With DFT (PBE), we obtain for a 2D form of Co1 Sb2 Te4 (isotropic in-plane strain of -0.75%) (remark: doubtful) an average DOS within approximately ±0.2 eV of the Fermi level of 0.422 states/eV per atom.

Calculations on cotunnite-type calcium dihydride (Pnma) with PBE0@PBE yield a computed minimum direct band gap of 5.737 eV.

With DFT (PBE), we obtain for As1 Ga5 N1 P3 (Cm) an E_f of -0.30 eV/atom.

When Bi2O2Se (body-centred tetragonal, I4/mmm) at ambient pressure is measured, the electron mass is 0.14 m_e (single crystal, in the basal plane, 10 K, ARPES). With DFT (PBEsol), we obtain for bismuth oxyselenide (I4/mmm) (pressurized to 3 GPa) an effective mass of electrons of 0.16 m_0.

Calculations on In1 Li1 Mn2 Te4 (I-42m) with DFT (PBEsol) yield an effective mass of electrons of 0.79 m_0.

Calculations on a 2D form of tantalum disulphide with DFT (PBE) yield an average DOS within approximately ±0.2 eV of the Fermi level of 0.736 states/eV per atom and a mean in-plane stiffness (2D Young's modulus) of 103.3 N/m.

With DFT (PBE), we obtain for Ga1 In1 N4 Sc2 (P3m1) (ordered P3m1 structure with 40% unlike-atom pairs) an a-axis lattice constant of 3.486 Å, a cell parameter along the c axis of 10.84 Å, a ρ_calc of 4.808 g/cm3 and an average nearest-neighbour interatomic distance of 2.067 Å.

With DFT (PBEsol), we obtain for S6 Se2 Sn3 Zr1 (Cm) a cell volume per atom of 23.9 Å3/atom.

Calculations on Ge3 Mo2 Si1 (Pm) (pressurized to 15 GPa) with r2SCAN meta-GGA yield an a-axis lattice constant of 6.116 Å, a lattice constant b of 3.342 Å, a cell parameter along the c axis of 8.368 Å, a ρ_calc of 8.503 g/cm3, an average nearest-neighbour interatomic distance of 2.506 Å and a shortest Ge–X distance (X in the first shell) of 2.437 Å.

With DFT (PBE), we obtain for Au1 Cu1 Sb1 Sn1 (P3m1) (at the lattice parameters of AuCuSnBi) (remark: doubtful) an avg. Fermi velocity vF of 7.410 10⁵ m/s.

In experiments on SrO (Fm-3m), the highest zone-centre phonon is 224.2 cm⁻¹ (TO mode). Calculations on rock-salt SrO (Fm-3m) with DFT (PBE) (remark: without LO-TO splitting) yield a maximum zone-center phonon frequency (no LO-TO splitting) of 208 1/cm.

With HSE06 hybrid DFT, we obtain for a 2D form of Hf1 S6 Sn1 Zr1 (isotropic in-plane strain of +1.2%) an EA of 5.79 eV.

Calculations on Mg1 O4 Zn3 (Cm) with r2SCAN meta-GGA yield an E_f of -1.98 eV/atom.

With r2SCAN meta-GGA, we obtain for Hf1 O6 Sn2 Zr1 (P4/mmm) (at the lattice parameters of Pb2HfZrO6) (remark: doubtful) a hole effective mass (harmonic mean over directions) of 0.423 m_0.

Calculations on CuAu-I ordered InGaAs2 with DFT (PBE) (remark: doubtful) yield a modulus of rigidity (Hill average) of 29.01 GPa, a Hill-averaged Young's modulus of 74.06 GPa, a Poisson's ratio (Voigt–Reuss–Hill average) of 0.276, an empirical Vickers hardness estimate of 4.381 GPa, a polycrystalline P-wave velocity of 4.243 km s⁻¹ and a transverse elastic wave velocity in the polycrystal of 2.359 km s⁻¹.

Calculations on Fe1 La2 O6 Ti1 (P4/mmm) with revPBE (remark: doubtful) yield a maximum atom-resolved spin moment of 1.814 μ_B.

With DFT (PBE), we obtain for Al6 N1 P3 Sb2 (P3m1) (pressurized to 4.5 GPa) an average DOS within approximately ±0.4 eV of the Fermi level of 0.116 states/eV per atom.

With PET-OMat-S (machine-learned potential), we obtain for NaAs (F-43m) (remark: doubtful: the cell is unstable against strain in DFT) a modulus of rigidity (Hill average) of 2.45 GPa, a Hill-averaged Young's modulus of 6.82 GPa, a Poisson's ratio (Voigt–Reuss–Hill average) of 0.390, a polycrystalline P-wave velocity of 2.568 km s⁻¹, a transverse elastic wave velocity in the polycrystal of 1.092 km s⁻¹ and a ΘD (elastic) of 107.9 K.

With MACE-MPA-0 (machine-learned potential), we obtain for In1 N5 Sc4 (R-3m) (+1% equibiaxial strain in (0001)) an E_strain of 3.278 meV per atom and an average in-plane stress (tensile positive) of 4.377 GPa.

Calculations on CuPt-ordered GaAlAs2 (R3m) with WC yield a cell volume per atom of 23.0 Å3/atom.

Calculations on Cd1 Te2 Zn1 (P-4m2) (-1.5% strain along the [100] axis, no transverse cell relaxation) with MACE-MPA-0 (machine-learned potential) yield an E_strain of 1.542 meV per atom and a uniaxial stress (tension positive) of -1.006 GPa.

Experiment gives MnSO4 (Cmcm) a = 5.267, b = 8.046, c = 6.848 Å (diffraction, on the paper's own axes). Experiment gives unstrained MnSO4 (α, Cmcm) a density of 3.46 g/cm³ (X-ray density, from lattice constants). With DFT (PBE), we obtain for α-manganous sulfate (ε_[010] = +1.6%, uniaxial) an a-axis lattice constant of 5.305 Å, a lattice constant b of 8.308 Å, a cell parameter along the c axis of 6.897 Å, a ρ_calc of 3.299 g/cm3, an average nearest-neighbour interatomic distance of 1.592 Å and a shortest S–X distance (X in the first shell) of 1.473 Å.

With DFT (PBE), we obtain for H6 In1 Mg2 Tl1 (P4/mmm) (under biaxial strain of +3.6% in the (100) plane, other dimensions fixed) a hole effective mass (harmonic mean over directions) of 0.407 m_0, an E_strain of 8.032 meV per atom and an average in-plane stress (tensile positive) of 2.748 GPa.

Calculations on HfWN2 (P-6m2) (+1.2% uniaxial strain along [0001]) with DFT (PBEsol) yield an average strain perpendicular to the loading direction of -0.248 %.

As measured, AlN (P63mc) has a Poisson's ratio of 0.238 (ceramic), a longitudinal speed of sound of 10.45 km/s (ceramic, sintered, 4-6 um grains, 1-2% voids), a transverse speed of sound of 6360 m/s and a Debye temperature of 950 K. As measured, AlN (hexagonal, P63mc) has a Knoop hardness of 1230 kgf/mm² (load 1 kgf). With r2SCAN meta-GGA, we obtain for AlN (F-43m) a Poisson's ratio (Voigt–Reuss–Hill average) of 0.240, an empirical Vickers hardness estimate of 20.23 GPa, a polycrystalline P-wave velocity of 10.94 km s⁻¹, a transverse elastic wave velocity in the polycrystal of 6.402 km s⁻¹ and a ΘD (elastic) of 967.9 K.

Calculations on Ta4NbV3C4 (Pm) with r²SCAN+rVV10 (remark: doubtful: it includes the strain energy of another functional's geometry) yield an E_f of -0.63 eV/atom.

Experimentally, CdS (cubic, F-43m) at ambient pressure has a band gap of 2.5 eV (direct). With HSE06@PBE, we obtain for cadmium monosulfide (P63mc) (pressurized to 0.5 GPa) a computed minimum direct band gap of 1.965 eV.

Calculations on molybdic anhydride (Cmcm) with AM05 (remark: doubtful: it includes the strain energy of another functional's geometry) yield a ΔE relative to Pnma of 17.38 meV per atom.

Calculations on Al1 N3 Sc2 (P-3m1) (ε_[1-100] = +2%, uniaxial) with DFT (PBEsol) yield an E_strain of 4.574 meV per atom and a uniaxial stress (tension positive) of 7.182 GPa.

With r2SCAN meta-GGA, we obtain for Pd1 Pt2 Si4 Ti1 (Pm) (-3% equibiaxial strain in (001)) a distance from silicon to the furthest atom in its first coordination sphere of 2.666 Å and an out-of-plane strain normal to (001) of 3.001 %.

With SevenNet-l3i5 (machine-learned potential), we obtain for F6 Nb1 Zr1 (Fm-3m) (+1% equibiaxial strain in (111)) a cell volume per atom of 19.1 Å3/atom.

In experiments on LiF (Fm-3m), the band gap is 13.7 eV (single crystal, optical absorption). With PBEsol+D3, we obtain for LiF (Fm-3m) a computed minimum direct band gap of 9.229 eV.